- zinc-blende GaAs (F-43m), +4.5% uniaxial strain along [110]: GGA-PBE (remark: without LO-TO splitting) highest-frequency Γ mode without LO–TO splitting 251 1/cm [experiment: unstrained GaAs (F-43m): highest zone-centre phonon 268.2 cm⁻¹ (far-infrared ellipsometry)]
- SnGe₂O₆ (C2, #5), +1.2% biaxial strain parallel to (001): GGA-PBE elastic strain energy 0.412 meV/atom, mean in-plane stress (negative in compression) 0.611 GPa
- Sr3ZrSn2O9 (Cmmm), -1% biaxial strain in the (010) plane: GGA-PBEsol elastic strain energy 2.884 meV/atom, mean in-plane stress (negative in compression) -3.192 GPa
- NiSi₂ (Fm-3m, #225), [001] axis strained uniaxially by -1.5%: PET-MAD-S 1.6 (machine-learned potential) elastic strain energy 1.801 meV/atom, σ (uniaxial, tension positive) -2.973 GPa
- CdZn₄S₅ (R3m, #160), (0001) in-plane biaxial strain of +2.4%, no out-of-plane cell relaxation: DFT-LDA calculated band gap Eg 1.3 eV [experiment: CdZn4S5 (alloy, F-43m): band gap 3.25 eV (film, 190 nm, optical absorption)]
- Na₆GeS (P-6m2, #187), pressurized to 2 GPa: GGA-PBEsol D(E) averaged from about 0.2 eV below to about 0.2 eV above EF 0.263 states/eV per atom
- TaNb₇C₈ (P2/m, #10), +2% biaxial strain parallel to (001): GGA-PBEsol unit-cell edge length a 5.559 angstrom, lattice parameter b 3.205 angstrom, lattice constant c 10.29 angstrom, mass density 8.533 g/cm3, avg. NN distance rNN 2.239 angstrom, d_min(Nb–first shell) 2.240 angstrom
- AlB₃N₄ (Amm2, #38): DFT-LDA electron band mass 0.77 m_0